DFT results

## As2 Hf6 Pb1 (space group P3)
GGA-PBEsol results
average volume per atom: 19.9 Å³/atom

## Co1 Ge1 Rh1 Ti1 (space group R3m), (0001)-plane biaxial strain: +1.6%
HSE06 results
total magnetic moment per atom: 0.00 Bohr magnetons per atom

## Mg3Hg5S8 (space group R3m)
MACE-MPA-0 (machine-learned potential) results
bulk modulus K: 51 GPa

## Co2 Fe5 Pt1 (space group R3m)
MACE-MPA-0 (machine-learned potential) results
ΔE_f: -0.01 eV atom⁻¹

## ReB3 (space group R-3m)
r²SCAN results
average volume per atom: 9.1 Å³/atom

## Sc3TiPd4 (space group I4/mmm)
GGA-PBEsol results
ΔE_f: -0.77 eV atom⁻¹

## Cd5 Hf5 Mn1 Zr1 (space group Imm2)
GGA-PBEsol results
average volume per atom: 19.7 Å³/atom

## Sr2TaNO3 (space group Immm), at 6 GPa
HSE06 results
average volume per atom: 14.1 Å³/atom

## I1 O6 Pb1 Sc1 (space group P312)
B3LYP results
calculated direct band gap: 3.640 eV

## As1 Au1 C2 Ti4 (space group P-6m2)
r²SCAN results
ΔE_f: -0.90 eV atom⁻¹

## Re1 S2 Se2 Ta1, nanosheet
LDA results
remark: doubtful
ionization potential (IP): 5.97 eV

## S2As2O9 (space group P21/c), at 2 GPa
MACE-MPA-0+D3(BJ) (machine-learned potential) results
average volume per atom: 13.4 Å³/atom
measured: S2As2O9 (P21/c) at ambient pressure: volume 14.13 Å³/atom (diffraction)

## S8 Sn1 V2 W1 (space group P2/m)
HISS results
calculated band gap: 0.00 eV

## Ag2 Mg1 Sn1 (space group P4/mmm)
GGA-PBEsol results
remark: doubtful
average v_F: 10.20 10⁵ m/s

## In1 Mn2 Pd4 Sn1 (space group R-3m), AFM stacking of FM (10-10) layers
vdW-DF-cx results
density of states within about 0.4 eV of the Fermi energy: 0.529 states/eV per atom
maximum spin magnetic moment on a single atom: 4.058 Bohr magnetons

## As1 La1 Sb1 Zn2 (space group P4/nmm)
r²SCAN+SOC results
ΔE_f: -0.56 eV atom⁻¹

## C3H6CrN2O6 (space group P2_1/m), (001)-plane biaxial strain: -2.25%
rVV10 results
remark: doubtful: the cell isn't fully relaxed
directionally averaged hole effective mass (harmonic mean): 4.610 m_0
total energy per atom referenced to zero strain: 1.139 meV/atom
mean biaxial stress (tension positive): -0.841 GPa

## N1 Sc4 Si2 (space group I4/mmm)
PET-OMat-S (machine-learned potential) results
ΔE_f: -1.02 eV atom⁻¹

## Ag5 Sb1 Sn1 (space group P4/mmm), cell parameters taken from Pt5SnSb
r²SCAN results
density of states within about 0.2 eV of the Fermi energy: 0.256 states/eV per atom

## Ag2 Cu1 Se4 Sn1 (space group I-4)
SevenNet-l3i5 (machine-learned potential) results
average volume per atom: 26.5 Å³/atom

## K1 Na1 Rb1 Sb1 (space group P6_3mc)
r²SCAN results
bulk modulus K: 15 GPa

## InGa3BP5 (space group R3m), -1.5% biaxial strain in the (11-20) plane
BEEF-vdW results
calculated direct band gap: 0.172 eV

## Sn2 Te5 (space group C2/m)
r²SCAN results
directionally averaged hole effective mass (harmonic mean): 0.120 m_0

## ordered Mg2PdGa0.5Al0.5 (space group P-6)
LDA results
calculated band gap: 0.00 eV

## CoRhF6 (space group R-3)
r²SCAN results
ΔE_f: -1.99 eV atom⁻¹

## ordered Hf1.5Zr2.5C2SO (space group Pm)
MACE-MPA-0 (machine-learned potential) results
average volume per atom: 13.9 Å³/atom

## C1 Fe1 Ga1 La2 (space group P4/mmm)
PET-OMat-S (machine-learned potential) results
lowest ω_opt(Γ) (< 0 if imaginary): 53.96 cm-1

## O9 Pb3 Ti2 Zr1 (space group Cm)
r²SCAN results
directionally averaged hole effective mass (harmonic mean): 0.576 m_0

## Nb1 S3 Se5 W3 (space group P3m1), (0001)-plane biaxial strain: -2%
HSE06+D3(BJ) results
calculated band gap: 0.00 eV

## AgLi2InF6 (space group R3)
SevenNet-0 (machine-learned potential) results
average volume per atom: 13.2 Å³/atom

## Pt4 Ru5 (space group I4/mmm), uniaxially strained by +2% along [110]
GGA-PBEsol results
average volume per atom: 14.2 Å³/atom

## Ba2 Co1 La1 O6 (space group Fm-3m)
SCAN results
total magnetic moment per atom: 0.20 Bohr magnetons per atom